Simulation summary

HgPd3Te2 (P-3m1) / r2SCAN+rVV10 / density 9.71 g/cm³ / energy above competing phases 158 meV/atom / cohesive energy 3.37 eV/atom / states at Fermi level 0.44 per eV per atom
LiSnOBr (P2₁/m, No. 11) / rev-vdW-DF2 / volume 21.0 Å³/atom
K₃Cu₃Se₂S (Pmmn, No. 59) / r2SCAN+rVV10 / volume 24.3 Å³/atom
YScO₂Te (Cmcm, No. 63) / HSE06 / calculated band gap 1.23 eV
fluorite-type PtGa₂ / r²SCAN / density 10.63 g/cm³ / energy above competing phases -44 meV/atom / cohesive energy 4.42 eV/atom / states at Fermi level 0.36 per eV per atom
BaPt2As2 (P4/mmm), (001) surface / r²SCAN / surface energy 0.51 J/m2
CrTiO₅ (C2/c, No. 15) / r2SCAN+rVV10 / formation energy -2.38 eV/atom
TlSnCl₅ (C2/m, No. 12), substitutional Ga on the Sn site / r2SCAN+rVV10, against HSE06's band edges / defect's acceptor level, above the valence-band top 1.64 eV / defect's deepest level, from the nearer band edge 1.64 eV
IrGaSn (F4̄3m, No. 216) / r²SCAN / net magnetic moment 0.00 μB/atom
NiBe2 (I4/mmm) / PBE / density 4.92 g/cm³ / energy above competing phases 40 meV/atom / cohesive energy 4.39 eV/atom / states at Fermi level 0.45 per eV per atom
ThRuB2 (Pnma), (111) surface / PBE / surface energy 1.89 J/m2
In(SeO₄)(OH) (Cc, No. 9) / r²SCAN / density 4.27 g/cm³ / energy above competing phases -17 meV/atom / cohesive energy 3.83 eV/atom
cadmium(II) chloride (C2/m, No. 12) / HSE06 / calculated least direct gap 4.59 eV; vs expt.: CdCl2 (R-3m): band gap = 6.4 eV (single crystal, near-normal-incidence reflectance)
Sn impurity in Cu at 390 °C and −0.8 GPa / PBEsol barriers and modes in the five-frequency model (remark: positive pressure is hydrostatic tension) / log10 of the solute's D in cm²/s -15.89
La2RhPt (Pm-3m), (110) surface / r²SCAN / surface energy 0.85 J/m2
cation-first AlInAs₂-on-GaInAs₂ heterojunction at a strain of +0.25% / VASP (LAK) (remark: positive if it keeps its carrier in the second material) / valence band offset 0.252 eV / conduction band offset 0.626 eV
Sn impurity in Al₄₄Ga₄N₄₈ / VASP (PBEsol, Makov-Payne) / (+/−) depth 0.533 eV / optical ionisation energy 1.75 eV
CuScS₂ (P3m1, No. 156), nonmagnetic calculation / r2SCAN+rVV10 / volume 17.9 Å³/atom; vs expt.: CuScS2 (P3m1): volume = 18.40 Å³/atom (diffraction)
Ge:Ga (N_Ga = 10^20.08 cm⁻³, T_growth = 800 °C) / VASP (PBEsol) / log10 of the holes per cm³ 20.08 / acceptor level 0.00790 eV / supersaturation -0.618 eV
C15 YPt₂(100) surface, alt. termination / PBE / surface energy 1.62 J/m2
Ba₂MgSn₂ (Cmcm, No. 63) / r²SCAN / volume 36.0 Å³/atom
cesium magnesium trichloride(213̄1) surface (P6₃/mmc, No. 194) / r2SCAN+rVV10 / surface energy 0.33 J/m2
TlScS₂ (P3̄m1, No. 164) / r2SCAN+rVV10 / volume 23.1 Å³/atom
LaThCu4 (P6/mmm), interstitial H / r²SCAN / binding energy of one added H atom 0.44 eV / volume that one added H atom takes up 3.3 Å³ / change of the cell's net moment with one H atom added 0.00 μB